We ran vdW-DF2 on substitutional lead on the bismuth site in ZrPd6Bi (P4/mmm) (1 of 4 replaced) (remark: doubtful: it includes the strain energy of another functional's geometry) and found that its ΔE_sub is -0.44 eV.
When a neutral vacancy on the sodium sublattice in NaMnSi2O6 pyroxene (40 atoms per supercell) is calculated with GGA-PBEsol (remark: doubtful), the calculated largest energy gap near the Fermi level is 0.627 eV.
We ran GGA-PBEsol on O substituting for N in Al3NP2 (Imm2) (1 in 9) and found that its ΔE_sub is -1.90 eV.
When a neutral phosphorus antisite on the sulfur site (site 5 of 6) in NaYP2S6 (P-1) (40 atoms per supercell) is calculated with HSE (remark: doubtful), the calculated largest energy gap near the Fermi level is 1.798 eV.
When the (100) surface of Y2Pd2Au (P4/mbm) (14.8 Å film) is calculated with GGA-PBEsol, the surface energy σ is 1.34 J m⁻².
We ran GGA-PBEsol on Ta8NbV5 (Pm) and found that its density ρ is 13.31 g/cm^3, its average nearest-neighbor distance ⟨d_NN⟩ is 2.679 Å, its cell parameter a is 6.905 Å, its unit-cell parameter b is 4.494 Å, its c-axis lattice parameter is 7.786 Å and its angle between the a and c axes of the conventional cell is 112.1 degrees.
When the (010) surface of Hg3S2Te (Cc) (13.0 Å film) is calculated with r²SCAN, the ionization potential is 5.42 eV.
When substitutional iridium on the vanadium site in α-vanadium pentoxide (1 of 8 replaced) is calculated with r²SCAN, the net magnetic moment of the simulation cell (spin only) is 2 μB and the maximum atom-resolved spin moment is 0.773 μB.
We ran HSEsol on the (101) Nb5Se4 surface (I4/m) (6.4 Å thick) and found that its calculated bandgap is 0.00 eV. When bulk Nb5Se4 (I4/m) is measured, the band gap is 0 eV (a metal, no gap).
When the (100) ordered W0.5Mo0.5 surface (P4/nmm) (8.9 Å thick) is calculated with HSE12s (remark: doubtful: it includes the strain energy of another functional's geometry), the surface energy σ is 3.65 J m⁻².
When substitutional silicon on the manganese site in C38-type manganese aluminum germanide (1 of 8 replaced) is calculated with r²SCAN, the ΔE_sub is 1.72 eV.
When niobium monosulfide (P-3m1) is calculated with TASK, the DOS within ~0.4 eV of E_F is 0.576 states/eV per atom.
We ran SG4 on the (101) ScMo2Al4 surface (I4/mmm) (16.5 Å thick) and found that its work function is 4.52 eV.
We ran DFT-LDA on CuPS (Pnma) and found that its DOS within ~0.4 eV of E_F is 0.104 states/eV per atom.
When Ca2Ag3AuGe2S8 (P2) is calculated with BLYP, the directional harmonic mean hole mass ⟨1/m_h*⟩⁻¹ is 1.407 m0.
When a neutral O vacancy (site 3 of 4) in Li3AlGa2O6 (Cm) (36-atom cell, from the pure elements) is calculated with SevenNet-l3i5 (machine-learned potential), the defect formation enthalpy ΔH_f is 5.14 eV.
We ran GGA-PBEsol on the (010) ZrNbNiP surface (P2_1/m) (3.6 Å thick) and found that its work function is 3.56 eV.
When a neutral vacancy on the indium sublattice in ZrAg2In (Fm-3m) (32-atom supercell, referenced to the pure elements) is calculated with r²SCAN (remark: doubtful), the defect formation enthalpy ΔH_f is 1.74 eV.
We ran HSE12s on the (100) HfFe4Ge2 surface (P4_2/mnm) (6.9 Å thick) (remark: doubtful: it includes the strain energy of another functional's geometry) and found that its surface energy σ is 1.21 J m⁻².
When a (10-10)-oriented slab of RbVBr3 (~13 Å thick, outermost Rb replaced by Na) is calculated with HSE, the net spin moment is 0.60 μB per atom.
We ran r2SCAN+D3(BJ) on substitutional selenium on the iodine site (1-fold site) in tellurium tetraiodide (P-1) (1 of 24 replaced) (remark: doubtful: it includes the strain energy of another functional's geometry) and found that its ΔE_sub is 1.77 eV.
We ran HSE on Y2FeC2 (C2/m) and found that its calculated bandgap is 0.00 eV.
We ran SevenNet-l3i5 (machine-learned potential) on a neutral vacancy on the zirconium sublattice in ZrCoPt2 (I4/mmm) (36-atom supercell, referenced to the pure elements) and found that its defect formation enthalpy ΔH_f is 4.27 eV.
We ran HSE on the (001) Cu3ZnAl2 surface (Imma) (18.8 Å thick) (remark: doubtful) and found that its work function is 4.73 eV.